Calculated properties

* In1 Li1 O2 [No. 166]: HSE06 computed bandgap 4.04 eV; vs experimental value: In1 Li1 O2 (tetragonal, I41/amd): band gap = 4.0 eV (powder, UV-vis diffuse reflectance)
* Ag2 Cd1 Sn1 Te4 [No. 7]: r2SCAN E$_f$ -0.27 eV/atom
* Mn1 Ni3 O4 [No. 65]: r2SCAN+U maximum local magnetic moment 4.18 μ_B, volume magnetization μ$_{0M}$ 0.00 T, energy by which FM order is favored over the best competing order -96 meV per magnetic atom
* As1 Cu3 O4 [No. 31]: r2SCAN+U density ρ 5.79 g/cc, formation energy ΔE$_{cp}$ relative to the most competing phases 43 meV/atom